| formula | space group | case | functional | remark | result | experiment |
|---|---|---|---|---|---|---|
| Fe8Co5Pd3 | Cmm2 | +1.5% biaxial strain in the (001) plane | PET-OMat-S (machine-learned potential) | - | average volume per atom 12.7 Å³/atom | - |
| Hf2WTi2C5 | R3m | - | PBE | - | D(E) averaged from about 0.2 eV below to about 0.2 eV above E_F 0.225 states/eV per atom | - |
| Ir2GeSi | Pmn21 | -3% uniaxial strain along [100] | PBEsol | - | longest Ge bond length in the first coordination shell 2.782 Å; mean strain normal to the load axis 1.062 % | - |
| SrMgS2 | P4/mmm | using the SrMgSe2 cell parameters | PBEsol | - | directionally averaged hole effective mass (harmonic mean) 0.442 mₑ | - |
| HfSnO4 | P21/c | - | HSE06@PBE | - | calculated lowest direct band-gap energy E_dir 4.040 eV | - |
| TaOSe | Cmmm | - | r²SCAN | - | unit cell dimension a 6.728 Å; cell length b 9.060 Å; c 3.257 Å; density 9.231 g/cm3; avg. NN distance r_NN 2.228 Å | - |
| HfZrO4 | I41/a | - | revTPSS | doubtful: it includes the strain energy of another functional's geometry | formation energy from the elements -3.48 eV/atom | - |
| Co9S8 | Fm-3m | - | PBEsol | - | average volume per atom 13.2 Å³/atom | volume = 14.39 Å³/atom (diffraction) |
| GdYSb2 | R-3m | - | PBEsol+U | doubtful | D(E) averaged from about 0.2 eV below to about 0.2 eV above E_F 0.155 states/eV per atom; spin polarisation near the Fermi level 6.66 % | - |
| HfSi3C4 | P3m1 | - | PBEsol | - | average volume per atom 11.6 Å³/atom | - |
| Cu3Au-type TiPt3 | - | - | r²SCAN | - | average volume per atom 15.1 Å³/atom | volume = 14.80 Å³/atom (diffraction) |
| h-ScN | P63/mmc | wurtzite starting geometry | PBE | - | density 3.604 g/cm3; avg. NN distance r_NN 2.154 Å; unit cell dimension a 3.731 Å; c 4.507 Å; minimum Sc–neighbor distance d_min 2.154 Å | ScN (cubic, Fm-3m): density = 4.21 g/cm³ (theoretical (fully dense) density) |
| Mn2GeO4 | P212121 | - | PBE+U | - | formation energy from the elements -2.11 eV/atom | - |
| RbCl | Pm-3m | +2.4% uniaxial strain along [110] | PBEsol | - | lowest optical-branch frequency at the BZ center (negative for an imaginary mode) 85.21 cm-1; ⟨ε_∞⟩ 2.735 | unstrained RbCl (rocksalt, Fm-3m): electronic permittivity = 2.17 (long-wavelength electronic) |
| PbCdSnTe3 | Cm | +1.5% uniaxial deformation along [100] | PBEsol | - | average volume per atom 30.7 Å³/atom | - |
| Fe2CoSi | P4/mmm | - | PBE | - | density 7.393 g/cm3; avg. NN distance r_NN 2.445 Å; unit cell dimension a 3.458 Å; c 3.733 Å; average nearest-neighbor distance at the 12-coordinate Si site 2.511 Å | - |
| zinc-blende AlN | - | - | MACE-MPA-0 (machine-learned potential) | - | isotropic shear modulus μ (Hill approximation) 116.0 GPa; VRH-averaged elastic modulus E 293.1 GPa; elastic tensor component C11 298.6 GPa; elastic tensor component C12 160.4 GPa; elastic tensor component C44 164.2 GPa; ν_H 0.263 | AlN (P63mc): shear modulus = 130.8 GPa, Young's modulus = 345 GPa (bulk value), Poisson's ratio = 0.24 (ceramic) |
| MoVS4 | - | free-standing 2D crystal | LDA | - | electron work function 6.22 eV | - |
| fcc Ir | Fm-3m | - | MEAM (force field) | - | bulk modulus 372 GPa | bulk modulus = 355 GPa |
| CdHgSeTe | R3m | using the MgHgSeTe cell parameters | optB86b-vdW | - | calculated band gap 0.00 eV | - |
| Pt2AgCu5 | Cmmm | (010) biaxial strain, ε = +0.75% | SevenNet-l3i5 (machine-learned potential) | - | elastic strain energy 0.764 meV atom⁻¹; direction-averaged in-plane stress σ_ip (positive for tension) 1.172 GPa | - |
| FeCoPdB | I-4 | - | PBE | - | average volume per atom 10.8 Å³/atom | - |
| NaYZr2O6 | Cm | using the NaLaZr2O6 cell parameters | PBE0 | - | calculated lowest direct band-gap energy E_dir 6.069 eV | - |
| Mg3GaN | Pm-3m | - | PBEsol | - | ν_H 0.215; polycrystalline longitudinal sound velocity 6.682 km/s; shear sound speed (polycrystalline) 4.026 km/s; θ_D from the mean sound velocity 532.3 K | - |
| GaAl3PAs3 | R3m | -2% biaxial strain in the (0001) plane | PBE | - | directionally averaged hole effective mass (harmonic mean) 0.214 mₑ; elastic strain energy 9.555 meV atom⁻¹; direction-averaged in-plane stress σ_ip (positive for tension) -3.405 GPa | - |
| HfSnSe4 | Cmmm | using the TiSnSe4 cell parameters | PBEsol | - | D(E) averaged from about 0.2 eV below to about 0.2 eV above E_F 0.162 states/eV per atom | - |
| WFe22B6 | F-43m | - | PBE | - | unit cell dimension a 10.59 Å | - |
| SnSeTe | P3m1 | - | rev-vdW-DF2 | - | formation energy from the elements -0.18 eV/atom | - |
| LuBiGa2O6 | P-3m1 | - | PBEsol | - | electron effective mass m* 0.38 mₑ | - |
| 4H-Ge | - | (0001) biaxial strain, ε = -1.2% | RPBE | - | average volume per atom 24.0 Å³/atom | unstrained Ge (Fd-3m): volume = 22.63 Å³/atom (diffraction) |
| Cd2STe | P3m1 | - | LDA | - | average volume per atom 27.8 Å³/atom | - |
| Pt2AuAg | P2/m | +0.75% biaxial strain in the (001) plane | PBEsol | - | average volume per atom 15.9 Å³/atom | - |